optPBE-vdW run on Ta3W4Mo (No. 123) (remark: doubtful: it includes the strain energy of another functional's geometry) finished: enthalpy of formation = -0.10 eV atom⁻¹
r²SCAN run on NbIrZn (No. 189), lithium at the zinc position, 1/9 substitution finished: unit-cell parameter a = 7.423 Å, lattice constant c = 2.865 Å, average distance from the dopant site to its 12 nearest neighbors = 2.771 Å, per-atom volume change ΔV/V0 = -0.304 %
HSE run on Mg4PdAl, (100) thin film, ~10 Å thick, outermost Mg replaced by Cd finished: calculated bandgap energy = 0.00 eV
GGA-PBEsol run on Fe5CoNi4 (No. 123), zinc at the iron position (site 2 of 3), 20% Zn doping finished: unit-cell parameter a = 2.495 Å, lattice constant c = 17.48 Å, average distance from the dopant site to its 12 nearest neighbors = 2.515 Å, per-atom volume change ΔV/V0 = 1.040 %
GGA-PBEsol run on Mg2Cd2S3Te (P3m1) finished: B0 = 51 GPa
GGA-PBEsol run on TiNbMo2 (No. 225), neutral molybdenum antisite on the titanium site, 32-site supercell finished: density of states within about 0.4 eV of the Fermi energy = 1.046 states/eV per atom
r²SCAN run on Sr2CoAuN (No. 123), neutral gold antisite on the strontium site, 30-atom supercell, referenced to the pure elements finished: formation energy = 2.51 eV
HISS+SOC run on PdTeO3 (No. 11), 2D form, 2-layer stack finished: calculated lowest direct bandgap = 3.705 eV, directionally averaged hole effective mass (harmonic mean) = 1.379 m₀
r²SCAN run on Na5PuO6 (No. 12), fluorine at the oxygen position (site 1 of 2), 1/18 substitution finished: net spin magnetic moment per cell = 4 μ_B, largest single-site spin moment (m_max) = 2.418 μ_B
r²SCAN run on PtSnNb2S8, neutral sulfur vacancy (site 1 of 8) in a sheet, 36-site supercell (remark: doubtful) finished: work function Φ = 5.28 eV
r²SCAN run on RuSi4P4 (No. 1), lead at the phosphorus position (site 2 of 4), 1/16 substitution finished: net spin magnetic moment per cell = 1 μ_B, largest single-site spin moment (m_max) = 0.186 μ_B
LDA run on ZrVCu2Ge4 (No. 99), indium at the germanium position (next to 4 Cu and 4 V), 1/16 substitution finished: density of states within about 0.4 eV of the Fermi energy = 0.379 states/eV per atom
HSE06+D3(BJ) run on Sr2CoO2Br2 (No. 139), phosphorus at the oxygen position, 1/10 substitution finished: density of states within about 0.4 eV of the Fermi energy = 0.002 states/eV per atom, net spin magnetic moment per cell = 14 μ_B, largest single-site spin moment (m_max) = 2.608 μ_B
LDA run on ScRhPtZn (110) surface (No. 216), film thickness 4.4 Å finished: work function Φ = 4.04 eV
N12 run on GaAl7P8 (P3m1), neutral Al-on-Ga antisite, 64-atom cell, from the pure elements (remark: doubtful: it includes the strain energy of another functional's geometry) finished: formation energy = -0.15 eV
GGA-PBEsol run on Sc2Mn2FeCo3C2 (Fmmm) finished: average nearest-neighbor distance around Fe (CN = 2) = 1.896 Å
HSE run on RuTlF6 (No. 166) finished: enthalpy of formation = -1.98 eV atom⁻¹
PBEsol+D3 run on SnPb3O8 (No. 6) (remark: doubtful: it includes the strain energy of another functional's geometry) finished: excess enthalpy over a mechanical mixture of Pnma PbO2 and Pnma SnO2 = 8.853 meV per atom
HSE run on Ti3TaIn2 (10-10) surface (No. 164), film thickness 12.1 Å finished: density of states within about 0.2 eV of the Fermi energy = 0.649 states/eV per atom
GGA-PBEsol run on Ir4PtAl5 (P4/mmm) finished: enthalpy of formation = -0.93 eV atom⁻¹
optB88-vdW run on Sc3Se (110) surface (No. 82), film thickness 7.8 Å finished: density of states within about 0.2 eV of the Fermi energy = 1.295 states/eV per atom
r²SCAN run on CsSrCO3F (Amm2), K substituting for Sr, 1 in 4 finished: energy of substitution = 4.87 eV
LDA run on ordered GeS0.25Se0.75 (No. 6), neutral selenium interstitial, 32-site supercell finished: calculated widest gap in the density of states around EF = 0.479 eV, calculated energy gap between occupied and unoccupied states = 0.479 eV; vs expt.: GeS0.25Se0.75 (alloy, Pnma): band gap = 1.27 eV (nanostructure, diffuse reflectance)
r²SCAN run on NpBr3 (0001) surface (No. 176), film thickness 4.4 Å finished: largest single-site spin moment (m_max) = 3.951 μ_B